Calculated properties

[r2SCAN] In3Ga4SbAs6 (space group R3m), +1% (0001) biaxial strain: volume per atom = 26 Å³ per atom
[r2SCAN] Co9AuSn2 (space group P-3m1): mean density of states in a window of roughly ±0.4 eV centred on E_F = 0.792 states/eV per atom, spin polarization P close to the Fermi level = -60.11 %, max. atomic spin moment m_s = 2.107 Bohr magnetons
[MACE-MPA-0 (machine-learned potential)] MnNiZn6 (space group Fm-3m) (remark: not the ground state): isotropic shear modulus μ (Hill approximation) = 42.49 GPa, Hill-averaged Young's modulus = 111.7 GPa, single-crystal elastic constant C11 = 131.2 GPa, single-crystal elastic constant C12 = 84.73 GPa, single-crystal elastic constant C44 = 63.56 GPa, Hill-averaged Poisson ratio = 0.314
[PBEsol] SrZrSbPO8 (space group Cm), using the SrZrSbAsO8 cell parameters: calculated lowest direct bandgap = 2.926 eV
[rMS-RPBEl] PdPt3Si4 (space group Cm) (remark: doubtful: it includes the strain energy of another functional's geometry): energy relative to the Pm ordering = 1.629 meV atom⁻¹
[r2SCAN+rVV10] MoSnSSe3 (space group Cm): volume per atom = 23 Å³ per atom
[PET-OMat-S (machine-learned potential)] PdCo3B2 (space group Fmm2): volume per atom = 10 Å³ per atom
[rVV10] C14H24N2NiO15P4 (space group C2/c), (001) plane strained biaxially by +2%, remaining dimensions unchanged: max. atomic spin moment m_s = 1.593 Bohr magnetons
[r2SCAN] Sn5S2SeTe2 (space group R-3m), +0.8% biaxial strain in the (0001) plane: lattice constant a = 4.339 Å, lattice parameter c = 51.93 Å, density = 5.837 g/cm³, mean nearest-neighbour distance = 3.012 Å, minimum first-shell coordination distance d_min of Sn = 2.945 Å, largest Sn–ligand distance in the first coordination shell = 3.160 Å
[MS-PBEl] CdAg4As2 (space group R-3m): mean density of states in a window of roughly ±0.2 eV centred on E_F = 0.210 states/eV per atom
[rev-vdW-DF2] Hg3GeO4 (space group P1): calculated lowest direct bandgap = 2.104 eV
[PBEsol] SrHfSb2O8 (space group P-3m1): volume per atom = 17 Å³ per atom
[r2SCAN+D3(BJ)] C2H12F6N6Ti (space group C2/m), at 8 GPa: volume per atom = 7 Å³ per atom
[r2SCAN] ZnV2O4 (space group R3m), alternating spin-up and spin-down (11-20) planes (remark: doubtful: the cells may be in different spin or electronic states, so their differences needn't come from the stated change): mean density of states in a window of roughly ±0.4 eV centred on E_F = 0.363 states/eV per atom, spin polarization P close to the Fermi level = 22.32 %, max. atomic spin moment m_s = 1.333 Bohr magnetons [experiment: ZnV2O4 (Fd-3m): ordered moment 0.65 μB (for V, in the slightly tetragonal phase below 51 K, at 1.8 K, by neutron diffraction, on a powder)]
[r2SCAN] Mg2Cd3S3Se2 (space group Imm2), +0.5% uniaxial strain along [001] (remark: doubtful): harmonic mean of the directional hole effective masses = 0.539 m_e
[PBEsol] Sr3Pb5O8 (space group I4mm): volume per atom = 18 Å³ per atom
[optB86b-vdW] CdPbCl6 (space group R-3): effective mass of electrons = 0.51 m_e
[HSE06+D3] C38H22 (space group P21/c): calculated lowest direct bandgap = 2.023 eV, harmonic mean of the directional hole effective masses = 3.828 m_e
[PBEsol] Cu3Ag2Sn (space group Amm2), [100] axis strained uniaxially by +3.6%: volume per atom = 15 Å³ per atom
[LAK] pyrite platinum dinitride: harmonic mean of the directional hole effective masses = 0.279 m_e
[PBEsol] Cu2ZnTiS2Se2 (space group P1): formation energy from the elements = -0.7 eV atom⁻¹
[LDA] Cu4SnPbS4Se2 (space group Cm): volume per atom = 20 Å³ per atom
[PET-OMAD-S (machine-learned potential)] TiAu6Pb (space group C2/m): bulk modulus B = 92 GPa
[HSE06] SrCd2As2 (space group P-3m1): calculated E_gap = 0.9 eV
[PBEsol] HfV2N (space group P4/nmm): bulk modulus B = 228 GPa
[PET-OMat-S+D3(BJ) (machine-learned potential)] Ca4P2ClI (space group R-3m): volume per atom = 26 Å³ per atom
[MS-PBEl] TaNb3Mo3Al (space group R3): mean density of states in a window of roughly ±0.2 eV centred on E_F = 0.605 states/eV per atom
[r2SCAN] Mo4WAl (space group C2/m), +1% (001) biaxial strain: mean density of states in a window of roughly ±0.2 eV centred on E_F = 0.531 states/eV per atom, strain energy per atom = 4.249 meV atom⁻¹, average in-plane stress (σ_xx + σ_yy)/2 (tensile > 0) = 4.269 GPa
[LDA] ZrPd3 (space group Pm-3m): volume per atom = 15 Å³ per atom [experiment: ZrPd3 (P63/mmc): volume 15.74 Å³/atom (diffraction)]
[MACE-MPA-0 (machine-learned potential)] ScInAl2O6 (space group P-3m1): formation energy from the elements = -2.9 eV atom⁻¹
[PBEsol] BaAu2SiSe4 (space group I222) (remark: doubtful): direction-averaged optical dielectric constant = 8.334, long-wavelength refractive index n_∞ averaged over polarisation directions = 2.887
[HSE06] W5MoNi2 (space group P-4m2): calculated E_gap = 0.0 eV